Q: What does PBEsol give for a neutral Na vacancy defect in NaGdS2 (R-3m) (28-atom cell)?
A: The net μ_spin per cell is 48 Bohr magnetons and the maximum site-projected spin moment is 6.769 Bohr magnetons.

Q: What does r2SCAN give for Ti2GeN (R-3m)?
A: The V/N is 13.0 Å³/atom.

Task: estimate the HSE06 result for a (110) film of V2MoMn (about 8 Å thick, with Co for the outermost Mn).
Answer: computed band gap 0.00 eV

Task: estimate the LDA result for the NbNi2 (001) surface (I4/mmm) (7.8 Å film).
Answer: D(E) averaged from about 0.2 eV below to about 0.2 eV above E_F 1.054 states/eV per atom

Task: estimate the PBEsol result for a neutral Zn self-interstitial in ordered Mg0.25Cd0.125Zn0.625O (P3m1) (48-atom cell, from the pure elements).
Answer: formation enthalpy 1.22 eV

Task: estimate the SevenNet-l3i5 (machine-learned potential) result for neutral B at an interstitial site in Nb3Pd2 (I4/mmm) (25-atom cell, Pd-rich).
Answer: formation enthalpy -0.04 eV

Q: What does r2SCAN give for ordered Y3GaSe0.5S5.5 (Cm)?
A: The energy of mixing ΔE_mix (reference states: Y3GaS6 and Y3GaSe6, both in space group Cmc21) is -0.833 meV/atom.

Task: estimate the r2SCAN result for Mg incorporated on the Co sublattice in Co2AlSi2 (P-3m1) (1 in 12).
Answer: substitution energy E_sub 2.77 eV

Task: estimate the r2SCAN+D3(BJ) result for Cl substituting for Se in NbSeI3 (C2/c) (1 in 8).
Answer: computed largest energy gap near the Fermi level 0.400 eV and computed electronic gap between occupied and empty levels 0.400 eV

Task: estimate the r2SCAN result for Sc3Pd2Ni (P4/mmm).
Answer: cell parameter a 3.220 Å and c lattice constant 9.900 Å

Q: What does HSE06 give for Sb incorporated on the Te sublattice in Ba2GeTe2F2 (P-4m2) (1 in 8)?
A: The computed largest energy gap near the Fermi level is 0.470 eV and the computed electronic gap between occupied and empty levels is 0.000 eV.

Task: estimate the PBEsol result for ordered RbO2I0.5Cl0.5 (C2/m) (remark: doubtful: two programs disagree under PBEsol).
Answer: E_f -0.86 eV atom⁻¹

Q: What does PBEsol give for a neutral Zn vacancy (site 1 of 3) in Ba2AgZn4Ge3 (P-4m2) (40-atom cell)?
A: The D(E) averaged from about 0.4 eV below to about 0.4 eV above E_F is 0.382 states/eV per atom.

Task: estimate the rVV10+U result for the alpha-UO3 (10-10) surface (P-3m1) (16.3 Å film).
Answer: computed band gap 1.74 eV
Experimentally, UO3 (P-3m1) has a band gap of 2.26 eV (film, UV-vis spectroscopy).

Q: What does BLYP give for a (010) film of Pt5In (about 12 Å thick, with Cu for the outermost Pt)?
A: The vacuum work function is 3.47 eV.

Task: estimate the HSE06 result for Mn incorporated on the W sublattice (site 1 of 3) in W2N3 (Cm) (1 in 12) (remark: doubtful: it includes the strain energy of another functional's geometry).
Answer: substitution energy E_sub 3.61 eV

Q: What does r2SCAN give for neutral B at an interstitial site in Y8GeAs4S3 (R-3m) (32-atom cell)?
A: The maximum host-atom displacement is 0.276 Å.

Q: What does PET-OMAD-S (machine-learned potential) give for Ba2PtAuAl4 (Amm2) (remark: without LO-TO splitting)?
A: The highest optical phonon frequency at Γ is 345 1/cm.

Task: estimate the r2SCAN result for SnSiGeSe6 (C2) (remark: doubtful).
Answer: m_h* (harmonic average over directions) 0.916 m0

Task: estimate the rVV10 result for a sheet of Sn2ZnO3 (Pmn21) (2 layers).
Answer: energy of cleavage 0.40 J m⁻²

Task: estimate the r2SCAN result for a (010) film of CoPt3Ni3 (about 7 Å thick (on the ordered crystal's own axes)).
Answer: D(E) averaged from about 0.2 eV below to about 0.2 eV above E_F 0.980 states/eV per atom, spin polarization near the Fermi level -64.84 % and maximum site-projected spin moment 2.146 Bohr magnetons

Q: What does N12-SX give for the (110) surface of CdO (I4/mcm) (10.8 Å film) (remark: doubtful: it includes the strain energy of another functional's geometry)?
A: The E_surf is 0.62 J m⁻².
Experiment gives CdO (Fm-3m) a mean surface energy of 0.5 J/m² (rough surface enthalpy from heat of dissolution of powder, heat of solution calorimetry).

Task: estimate the HISS result for Hf2WAl2Ga (C2/m).
Answer: compression modulus 163 GPa

Task: estimate the PET-OMAD-S (machine-learned potential) result for a neutral Te self-interstitial in ordered W0.25Mo0.75S1.5Te0.5 (Pm) (24-atom cell, from the pure elements) (remark: doubtful: it includes the strain energy of another functional's geometry).
Answer: formation enthalpy 2.29 eV